Task: estimate the HISS+SOC result for the (010) surface of LaBiO3 (P21/c) (6.3 Å film).
Answer: calculated band gap 3.97 eV

Task: estimate the DFT-HSE06 result for the (0 0 1) facet of ZrSnO4 (C2/c, No. 15) (3.8 Å thick film).
Answer: calculated band gap 4.32 eV

Q: What does DFT-HSE06 give for the (0 1 0) facet of PbSnS2 (C2/m, No. 12) (8.2 Å thick film) (remark: doubtful: the cells may differ in a second way, such as a distortion that only some of them made, so their differences needn't come from the stated change)?
A: The calculated band gap is 1.64 eV.
Experimentally, bulk PbSnS2 (Pnma) has an optical gap of 1.05 eV.

Q: What does DFT-HSE06 give for Ta2Pd (Fmmm, No. 69)?
A: The calculated band gap is 0.00 eV.

Task: estimate the GLLB-SC result for BaPbCa2Te4 (P4/mmm, No. 123).
Answer: calculated band gap 2.37 eV

Q: What does DFT-HSE06 give for Rb4GaI5 (I4, No. 79)?
A: The calculated band gap is 4.10 eV.

Task: estimate the DFT-PBEsol result for the (1 1 0) facet of IrNiSi (F-43m, No. 216) (11.5 Å thick film).
Answer: calculated band gap 0.00 eV

Q: What does HSEsol give for the (11-20) facet of K2CuIrH6 (P-3m1, No. 164) (8.4 Å thick film)?
A: The calculated band gap is 2.52 eV.

Task: estimate the DFT-HSE06 result for Sc3FeAg2 (Cmmm, No. 65).
Answer: calculated band gap 0.00 eV

Task: estimate the HSEsol result for a two-dimensional (2D) nanosheet of AcFBrI (R3m, No. 160) (2-layer).
Answer: calculated band gap 4.43 eV

Task: estimate the HSE12s result for the (11-20) surface of V4GeSiN2 (P-6m2) (5.9 Å film).
Answer: calculated band gap 0.00 eV

Q: What does DFT-r2SCAN give for YPd3Au4 (I4/mmm, No. 139)?
A: The calculated band gap is 0.00 eV.

Q: What does HISS give for the (11-20) surface of CaMg5As4 (P-3m1) (8.6 Å film)?
A: The calculated band gap is 1.80 eV.

Task: estimate the rev-vdW-DF2 result for the (100) surface of Si2GeSn (Ama2) (6.0 Å film, hydrogen-capped).
Answer: calculated band gap 1.31 eV

Task: estimate the DFT (LDA) result for α-SnS (Pnma).
Answer: calculated band gap 0.76 eV
In experiments on it, the band gap is 1.07 eV.

Q: What does DFT-HSE06 give for the (1 0 0) facet of TlIn4I5 (Immm, No. 71) (7.2 Å thick film)?
A: The calculated band gap is 1.83 eV.

Task: estimate the PBEsol+DMFT result for Zr2PtPdGa2 (Amm2, No. 38).
Answer: calculated band gap 0.00 eV

Q: What does HISS give for Y2Co2In (P4/mbm, No. 127) (remark: doubtful: it relaxed to a cell whose proportions differ from the given one's by over 8%)?
A: The calculated band gap is 0.00 eV.

Q: What does DFT-HSE06 give for a slab model of the (110) surface of WMoPt4 (with a thickness of about 8 Å)?
A: The calculated band gap is 0.00 eV.

Q: What does DFT-r2SCAN give for the (10-11) facet of Ta7Cr6 (R-3m, No. 166) (12.6 Å thick film)?
A: The calculated band gap is 0.00 eV.

Q: What does DFT-PBEsol give for Ta4GaSe4S4 (F-43m)?
A: The calculated band gap is 0.00 eV.

Q: What does DFT-HSE06 give for the (11-20) surface of WMoAl2N4 (P3m1) (6.0 Å film)?
A: The calculated band gap is 1.06 eV.

Task: estimate the DFT-PBEsol result for the (110) surface of Sc5Rh4Sn (P4/mmm) (4.4 Å film).
Answer: calculated band gap 0.00 eV

Q: What does DFT-PBEsol give for the (10-11) facet of Ir2PdSn4 (R-3m, No. 166) (10.8 Å thick film)?
A: The calculated band gap is 0.00 eV.

Task: estimate the DFT-HSE06 result for the (1 0 0) facet of LuFe2Si2 (I4/mmm, No. 139) (3.9 Å thick film).
Answer: calculated band gap 0.00 eV

Task: estimate the DFT-HSE06 result for the (010) surface of Ir2Al8Ge (C2/m) (7.1 Å film).
Answer: calculated band gap 0.00 eV

Task: estimate the DFT-r2SCAN result for the (0001) facet of Pd3Ni (P63/mmc, No. 194) (8.8 Å thick film).
Answer: calculated band gap 0.00 eV

Q: What does DFT-r2SCAN give for VW3C4 (Fmm2)?
A: The calculated band gap is 0.00 eV.

Q: What does HISS+SOC give for Pb4SnS5 (C2/m)?
A: The calculated band gap is 0.30 eV.
In experiments on Pb0.8Sn0.2S (alloy, Pnma), the band gap is 1.22 eV (295 K, diffuse reflectance).

Task: estimate the DFT-HSE06 result for the (0 1 0) facet of SrCa3Ge2 (Pmc21, No. 26) (9.0 Å thick film).
Answer: calculated band gap 0.40 eV

Task: estimate the PBEsol+DMFT result for Ir2CoNi (I-4m2, No. 119).
Answer: calculated band gap 0.00 eV

Task: estimate the mBEEF result for Ti6Ga2C (Fm-3m, No. 225).
Answer: calculated band gap 0.00 eV